At the HSE level, MoSc3N4 in P2/c, #13 (remark: without spin-orbit coupling) shows a minimum vertical separation between the two lowest conduction bands near the CBM (HSE06, up to 5 eV) of 0.19 eV.
According to r²SCAN, Sc6As5Te in P6_3/mmc, #194 has a bulk elastic modulus of 88 GPa.
At the HSE06 with independent particles level, CaO3 in Aea2 (wavelength: 589) shows an α_HSE06(589 nm) of 0 per μm, an independent-particle optical dielectric constant from the HSE06 band structure of 2.76 and a V_d (HSE06 bands) of 56.6.
According to DD-r2SCANH with spin-orbit coupling, ordered Mg0.75Hg0.25Te in I-42m, #121 has a DD-r2SCANH minimum direct gap minus fundamental gap of 0.00 eV.
According to harmonic phonons (r2SCAN+U, with PBEsol+U's Born charges), TiCu6O8 in I422, #97 (element: Ti) has a lowest ω_opt(Γ) (r2SCAN+U, < 0 if imaginary) of 70 cm⁻¹, a r2SCAN+U maximum zone-center phonon frequency without the nonanalytic correction of 622 cm⁻¹, a wavenumber of the softest cell-doubling mode from r²SCAN+U (negative when imaginary) of 64 cm⁻¹, a wavenumber of the largest imaginary mode at the r²SCAN+U level (written as negative, 0 if absent) of 0 cm⁻¹, a highest r2SCAN+U phonon frequency of 650 cm⁻¹ and an average vibrational frequency from r2SCAN with a Hubbard U correction of 353 cm⁻¹.
At the HSE level, MoZnSr2O6 in I4/m, #87 shows a computed lowest direct bandgap of 3.82 eV.
According to r²SCAN, a (110)-oriented surface of FeSi (iron monosilicide) in Pm-3m, #221 (spin polarisation off) has a γ_surf of 1.9 J/m2.
At the derived from HSE06, and from the Bethe-Salpeter equation (on r2SCAN's bands, from G0W0's gap), with any spin-orbit correction level, SrSiF6 (strontium silicofluoride) in R-3m, #166 shows a lowest bright exciton energy (incl. any SOC shift) of 12.13 eV.
According to r²SCAN, ZnGa2S4 in P-42m has a crystallographic density D_x of 3.81 g cm⁻³, an energy above the lowest-energy combination of other phases of 9 meV/atom and a cohesive energy E_c of 3.57 eV per atom. As measured, ZnGa2S4 (defect chalcopyrite, I-4) has a density of 3.8 g/cm³ (structure uncertain).
At the HSE level, Sn3SrSe4 in Pm, #6 shows a computed lowest direct bandgap of 0.96 eV.
According to r2SCAN+rVV10, a (001)-oriented surface of K2NiF4-type dibarium stannate has a γ_surf of 0.7 J/m2.
At the r²SCAN level, V3InN in Pm-3m shows a ΔE_f of -0.6 eV per atom.
At the Meep, on r2SCAN+U with the gap of HSE06 level, V3ScO9 in C2/c, #15 shows a wire-grid polarizer extinction ratio at 365 nm of 0.0 dB and a wire grid polarizer transmission (365 nm) of 96 %.
At the r2SCAN+rVV10 level, Cu3K3P2 in R-3m, #166 shows a crystallographic density D_x of 3.40 g cm⁻³, an energy above the lowest-energy combination of other phases of -40 meV/atom and a cohesive energy E_c of 3.18 eV per atom.
According to r2SCAN+rVV10, Bi6TaO12 in R-3 has a bulk elastic modulus of 91 GPa.
At the r²SCAN level, BaAl2O(BO3)2 in R32 shows a ΔE_f of -3.1 eV per atom.
According to MPB, on r2SCAN with the gap of HSE06, La3SbO7 in Cmcm has a shortest wavelength with anomalous dispersion in a waveguide of 580 nm.
According to DD-RSH-CAM with spin-orbit coupling, Cu2MgSnS4 (copper magnesium tin sulfide) in I-42m, #121 has a computed band-gap energy of 2.1 eV. As measured, it has a band gap of 1.6 eV.
At the HSE level, MgCu2GeTe4 in I-42m, #121 shows a computed lowest direct bandgap of 0.92 eV.
According to HSE, B-gadolinium sesquioxide has a computed lowest direct bandgap of 5.29 eV and a computed fundamental gap including spin–orbit effects of 5.27 eV. As measured, Gd2O3 (C2/m) has an optical gap of 5.1 eV (roughly, at an unstated temperature, by electron energy-loss spectroscopy, on a thinned polycrystal).
At the r²SCAN level, Y4BS3 in Cmmm, #65 shows an average volume per atom of 21 Å³ per atom.
At the r2SCAN+U level, Ba2MnO6H6 in P2_1/c, #14 shows a crystallographic density D_x of 4.35 g cm⁻³ and an energy above the lowest-energy combination of other phases of -20 meV/atom.
At the r²SCAN level, PtRhCa2P2 in Pmc2_1, #26 shows a crystallographic density D_x of 6.26 g cm⁻³, an energy above the lowest-energy combination of other phases of 38 meV/atom, a cohesive energy E_c of 4.86 eV per atom and a density of states at the Fermi level of 0.67 per eV per atom.
According to r2SCAN+rVV10, AlCdAsSe in Pmm2, #25 has an average volume per atom of 25 Å³ per atom.
According to HSE, MnSe (manganese monoselenide) in P6_3mc, #186 has a computed band-gap energy of 3.3 eV. Experiment gives MnSe (P63mc) a band gap of 3.5 eV (nanostructure, optical gap).
At the the Bethe-Salpeter equation (on r2SCAN's bands) level, K2Se2O7 in C2/c, #15 shows a lowest singlet exciton binding energy from the Bethe–Salpeter equation of 2.386 eV, a singlet–triplet exchange splitting of the lowest exciton of 448.0 meV, a first bright exciton's oscillator strength in its most strongly absorbed polarisation of 1.0 per nm³, a total oscillator strength of the first bright excitonic transition of 0.33 per nm³, an energy spacing from the lowest singlet exciton (S_1) to the first nondark one of 409 meV and a first bright exciton energy above S_1 of 1270 meV.
At the Boltzmann equation in r2SCAN level, WLa6O12 in R-3, #148 shows a relative coherence contribution to the lattice thermal conductivity at room temperature (BTE, r2SCAN) of 12.13 %, a max/min LTC anisotropy at room temperature (DFT-r2SCAN + BTE) of 1.23, a r2SCAN BTE phonon thermal conductivity κ_ph in the direction of poorest heat conduction at room temperature of 3.25 W m⁻¹ K⁻¹, a ⟨Γ/ω⟩ (phonon BTE, r2SCAN, 300 K) of 2.78 % and an isotropic average of the lattice thermal conductivity tensor at room temperature (Boltzmann transport, r2SCAN meta-GGA) of 3.50 W m⁻¹ K⁻¹.
At the a fit to the RPA's screening (on r2SCAN's bands) level, Ca2Si3O8 in C2/m shows a range-separation parameter μ of 1.51 Å⁻¹.
According to r2SCAN+rVV10, half-Heusler ZrNiSn in F-43m has a ΔE_f of -0.8 eV per atom.
At the r²SCAN level, Zn3TeO6 (trizinc tellurate) in C2/c, #15 shows a κ-weighted median phonon MFP (r2SCAN, BTE, 300 K) of 38.9 nm and a 4ph scattering rate Γ_4ph normalised by the total rate for heat-carrying modes at room temperature (BTE with r2SCAN force constants) of 15.5 %.
According to r²SCAN, PbGe3 in P-4m2, #115 has a magnetic moment per atom of 0.0 μ_B/atom.
According to r2SCAN+U, MnCaNaO4 in Pnma, #62 has a crystallographic density D_x of 3.08 g cm⁻³ and an energy above the lowest-energy combination of other phases of 12 meV/atom.